hybrid DFT (HSE06) gives FeLiNi₂O₄ in I4/mmm, No. 139 a calculated minimum direct band gap of 3.58 eV and a crystallographic density D_x of 5.69 g/cc.
hybrid DFT (HSE06) predicts that AgGaTe2 in Pmc21 has a calculated minimum direct band gap of 0.68 eV and a crystallographic density D_x of 5.78 g/cc. Experiment gives AgGaTe2 (I-42d) a band gap of 1.32 eV. Experiment gives AgGaTe2 (chalcopyrite, I-42d) a density of 6.05 g/cm³ (X-ray).